We ran PET-OMat-S (machine-learned potential) on Zr2HgSn [P4/mmm] and found that its cell volume per atom is 21.9 A^3/atom. When Zr2OsCo [No. 166] is calculated with PBEsol (remark: not the ground state), the cell volume per atom is 16.5 A^3/atom. When HgZn5Se2Te4 [No. 156] is calculated with PBEsol, the cell volume per atom is 27.0 A^3/atom. When SiTe (silicon monotelluride) [No. 5] (-0.5% axial strain in the [100] direction) is calculated with rVV10, the cell volume per atom is 31.3 A^3/atom. We ran PET-OMat-S (machine-learned potential) on SmIr3B [No. 221] and found that its cell volume per atom is 15.5 A^3/atom. When Ag5PO4F2 [No. 38] (-3% axial strain in the [100] direction) is calculated with HSE06, the cell volume per atom is 14.6 A^3/atom. We ran PET-OMat-S (machine-learned potential) on Ba2Cd4InSi3 [No. 115] and found that its cell volume per atom is 25.9 A^3/atom. We ran HSE06 on Co2P [Fm-3m] and found that its cell volume per atom is 10.9 A^3/atom. In experiments on Co2P (Pnma), the volume is 10.92 Å³/atom (diffraction). When Ir3Mg4 [R-3m] is calculated with LDA, the cell volume per atom is 15.8 A^3/atom. We ran r2SCAN on TlPtPO6 [No. 149] and found that its cell volume per atom is 11.0 A^3/atom. We ran r2SCAN on Ag2SnSbSe4 [No. 10] (under biaxial strain of -3.6% in the (001) plane) and found that its cell volume per atom is 22.6 A^3/atom. We ran PBEsol on ZrPo [No. 194] (+0.5% axial strain in the [1-100] direction) and found that its cell volume per atom is 25.2 A^3/atom. Experimentally, unstrained ZrPo (P63/mmc) has a volume of 24.30 Å³/atom (diffraction). We ran SevenNet-0 (machine-learned potential) on In2Al10AsP7Sb4 [No. 8] and found that its cell volume per atom is 24.7 A^3/atom. When VMnFeGa [No. 216] (+3.6% axial strain in the [111] direction) is calculated with rVV10, the cell volume per atom is 12.3 A^3/atom. We ran r2SCAN+D3(BJ)+SOC on SiAs (silicon arsenide) [No. 160] and found that its cell volume per atom is 22.6 A^3/atom. When SnSe2 (tin diselenide) [No. 166] (+2% axial strain in the [11-20] direction) is calculated with vdW-DF-cx, the cell volume per atom is 27.6 A^3/atom. Measurements on unstrained SnSe2 (P-3m1) find a volume of 25.74 Å³/atom (diffraction).